When RuHf (Pm-3m) is measured, a = 3.225 Å (diffraction). Within LDA, B2 RuHf is found to have a unit-cell parameter a of 3.180 Å, a mass per unit volume of 14.43 g/cm³ and a mean nearest-neighbour (NN) spacing of 2.754 Å. Within PBEsol, Mn2OS in P21/m (-1.6% biaxial strain in the (100) plane) is found to have a unit-cell parameter a of 5.699 Å, a b lattice parameter of 3.207 Å, a cell parameter along the c axis of 6.197 Å, a mass per unit volume of 5.067 g/cm³, a mean nearest-neighbour (NN) spacing of 2.155 Å and a shortest center-to-vertex distance in the O coordination polyhedron of 2.041 Å. Within PBEsol, PdPtGeSi in Pm (+1.5% biaxial strain in the (001) plane) is found to have a unit-cell parameter a of 5.775 Å, a b lattice parameter of 3.618 Å, a cell parameter along the c axis of 5.978 Å, a mass per unit volume of 10.70 g/cm³, a mean nearest-neighbour (NN) spacing of 2.468 Å and a shortest center-to-vertex distance in the Si coordination polyhedron of 2.413 Å. Within PBEsol, HfCoNiSi2 in I-4m2 (-1.2% biaxial strain in the (001) plane) is found to have a unit-cell parameter a of 3.646 Å, a cell parameter along the c axis of 9.789 Å, a mass per unit volume of 8.989 g/cm³, a mean nearest-neighbour (NN) spacing of 2.355 Å, a shortest center-to-vertex distance in the Co coordination polyhedron of 2.237 Å and a largest Co–ligand distance in the first coordination shell of 2.237 Å. CaCdGeP2 in P63mc (-2% uniaxial strain along [11-20]) was studied in PBEsol, where its unit-cell parameter a equals 3.958 Å, its cell parameter along the c axis equals 16.80 Å, its mass per unit volume equals 4.242 g/cm³, its mean nearest-neighbour (NN) spacing equals 2.559 Å, its shortest center-to-vertex distance in the Cd coordination polyhedron equals 2.508 Å and its largest Cd–ligand distance in the first coordination shell equals 2.641 Å. As measured, NiGe (Pnma) has a = 5.381, b = 3.428, c = 5.811 Å (diffraction, on the paper's own axes). Within PBEsol, MnP-type nickel germanide is found to have a unit-cell parameter a of 5.298 Å, a b lattice parameter of 3.460 Å, a cell parameter along the c axis of 5.726 Å, a mass per unit volume of 8.312 g/cm³ and a mean nearest-neighbour (NN) spacing of 2.324 Å. CdY₄As₄S in R3m (-1% [0001] uniaxial strain) was studied in PBE, where its unit-cell parameter a equals 4.537 Å, its cell parameter along the c axis equals 54.73 Å, its mass per unit volume equals 4.085 g/cm³, its mean nearest-neighbour (NN) spacing equals 2.715 Å, its shortest center-to-vertex distance in the Cd coordination polyhedron equals 2.611 Å and its largest Cd–ligand distance in the first coordination shell equals 2.754 Å. Within PBE, Cu3Al5 in Pm is found to have a unit-cell parameter a of 4.580 Å, a b lattice parameter of 2.793 Å, a cell parameter along the c axis of 9.206 Å, a mass per unit volume of 4.666 g/cm³, a mean nearest-neighbour (NN) spacing of 2.633 Å and a conventional-cell β of 100.3 degrees. Experimentally, AlSb (zincblende, F-43m) has a density of 4.22 g/cm³. wurtzite aluminum antimonide was studied in PBEsol, where its unit-cell parameter a equals 4.349 Å, its cell parameter along the c axis equals 7.159 Å, its mass per unit volume equals 4.212 g/cm³, its mean nearest-neighbour (NN) spacing equals 2.668 Å and its minimum distance from Al to any other atom equals 2.668 Å. As measured, CdSO4 (Pmn21) has a = 6.558, b = 4.698, c = 4.719 Å (diffraction, on the paper's own axes). As measured, unstrained CdSO4 (Pmn21) has a density of 4.69 g/cm³ (293 K). Within PBE, alpha-cadmium(II) sulfate in Pmn2₁ ((001) biaxial strain, ε = -1.5%) is found to have a unit-cell parameter a of 6.471 Å, a b lattice parameter of 4.798 Å, a cell parameter along the c axis of 4.974 Å, a mass per unit volume of 4.483 g/cm³, a mean nearest-neighbour (NN) spacing of 1.619 Å and a shortest center-to-vertex distance in the O coordination polyhedron of 1.480 Å. TiVSi4 in P2/c was studied in r2SCAN, where its unit-cell parameter a equals 5.842 Å, its b lattice parameter equals 4.664 Å, its cell parameter along the c axis equals 5.824 Å, its mass per unit volume equals 4.422 g/cm³, its mean nearest-neighbour (NN) spacing equals 2.476 Å and its conventional-cell β equals 92.27 degrees. In the lab, Mn3O4 (I41/amd) shows a = 5.76, c = 9.44 Å (hausmannite) and a density of 4.83 g/cm³. Mn₃O₄ (trimanganese tetroxide) in I4₁/amd was studied in PBE (remark: not the ground state), where its unit-cell parameter a equals 5.826 Å, its cell parameter along the c axis equals 9.614 Å, its mass per unit volume equals 4.658 g/cm³, its mean nearest-neighbour (NN) spacing equals 1.965 Å, its shortest center-to-vertex distance in the O coordination polyhedron equals 1.953 Å and its largest O–ligand distance in the first coordination shell equals 2.037 Å. Experiment gives RuS2 (pyrite, Pa-3) a density of 6.23 g/cm³. RuS₂ (ruthenium disulphide) in Pnnm was studied in PBEsol, where its unit-cell parameter a equals 4.511 Å, its b lattice parameter equals 5.605 Å, its cell parameter along the c axis equals 3.562 Å, its mass per unit volume equals 6.091 g/cm³ and its mean nearest-neighbour (NN) spacing equals 2.267 Å. IrRuO₄ in P-42₁m ((110) biaxial strain, ε = +1.5%) was studied in r2SCAN, where its unit-cell parameter a equals 4.510 Å, its cell parameter along the c axis equals 6.390 Å, its mass per unit volume equals 9.130 g/cm³, its mean nearest-neighbour (NN) spacing equals 1.966 Å, its shortest center-to-vertex distance in the O coordination polyhedron equals 1.938 Å and its largest O–ligand distance in the first coordination shell equals 2.031 Å. When unstrained Sn (A5, I41/amd) is measured, the density is 7.3 g/cm³ (298 K). Within PBEsol, Sn (tin) in Imma ((001) biaxial strain, ε = -4.5%) is found to have a unit-cell parameter a of 5.408 Å, a b lattice parameter of 5.681 Å, a cell parameter along the c axis of 3.314 Å, a mass per unit volume of 7.745 g/cm³, a mean nearest-neighbour (NN) spacing of 2.880 Å and a shortest center-to-vertex distance in the Sn coordination polyhedron of 2.880 Å. Ni₈PtMn₃ in P4/mmm ((001) biaxial strain, ε = +2.4%) was studied in PBE, where its unit-cell parameter a equals 3.717 Å, its cell parameter along the c axis equals 10.47 Å, its mass per unit volume equals 9.519 g/cm³, its mean nearest-neighbour (NN) spacing equals 2.533 Å, its shortest center-to-vertex distance in the Ni coordination polyhedron equals 2.515 Å and its largest Ni–ligand distance in the first coordination shell equals 2.628 Å. When Sn4As3 (R-3m) is measured, a = 4.087, c = 36.045 Å (X-ray diffraction). Sn4As3 in R-3m was studied in PBEsol, where its unit-cell parameter a equals 4.085 Å, its cell parameter along the c axis equals 35.85 Å, its mass per unit volume equals 6.728 g/cm³ and its mean nearest-neighbour (NN) spacing equals 2.802 Å. SnBaN₃ in Pm-3m (at p = 1.5 GPa) was studied in PBE, where its unit-cell parameter a equals 4.275 Å, its mass per unit volume equals 6.335 g/cm³, its mean nearest-neighbour (NN) spacing equals 2.315 Å, its shortest center-to-vertex distance in the N coordination polyhedron equals 2.138 Å, its largest N–ligand distance in the first coordination shell equals 2.138 Å and its relative volume variation equals -1.357 %. As measured, In6Se7 (P21/m) has a = 9.433 Å (on the paper's own axes). In₆Se₇ in P2₁/m (at p = 1.5 GPa) was studied in PBEsol, where its unit-cell parameter a equals 9.317 Å, its b lattice parameter equals 4.034 Å, its cell parameter along the c axis equals 17.24 Å, its mass per unit volume equals 6.478 g/cm³, its mean nearest-neighbour (NN) spacing equals 2.710 Å and its shortest center-to-vertex distance in the Se coordination polyhedron equals 2.649 Å. Within PBE, Cd₂SeTe in P-6m2 is found to have a unit-cell parameter a of 4.196 Å, a cell parameter along the c axis of 6.913 Å, a mass per unit volume of 6.797 g/cm³, a mean nearest-neighbour (NN) spacing of 2.951 Å, a shortest center-to-vertex distance in the Te coordination polyhedron of 3.028 Å and a largest Te–ligand distance in the first coordination shell of 3.028 Å. In experiments on TaC (fcc, Fm-3m) at ambient pressure, the density is 14.5 g/cm³. Within PBE, TaC (tantalum monocarbide) in P3m1 (at p = 4.5 GPa) is found to have a unit-cell parameter a of 3.451 Å, a mass per unit volume of 11.61 g/cm³, a mean nearest-neighbour (NN) spacing of 2.070 Å and an avg. NN distance at the Ta site (4 neighbors) of 2.079 Å. Within PBEsol, Ir₃TiO₈ in C2/m is found to have a unit-cell parameter a of 9.039 Å, a b lattice parameter of 6.189 Å, a cell parameter along the c axis of 4.532 Å, a mass per unit volume of 9.858 g/cm³, a mean nearest-neighbour (NN) spacing of 1.959 Å and a conventional-cell β of 90.31 degrees. Within r2SCAN+D3(BJ), MoTiW₂Se₈ in Pmm2 (at p = 1 GPa) is found to have a unit-cell parameter a of 3.318 Å, a b lattice parameter of 12.71 Å, a cell parameter along the c axis of 5.793 Å, a mass per unit volume of 7.774 g/cm³, a mean nearest-neighbour (NN) spacing of 2.524 Å and a shortest center-to-vertex distance in the W coordination polyhedron of 2.519 Å. NiMgKF₆ in Imma was studied in PBE+U, where its unit-cell parameter a equals 7.146 Å, its b lattice parameter equals 7.352 Å and its cell parameter along the c axis equals 10.20 Å.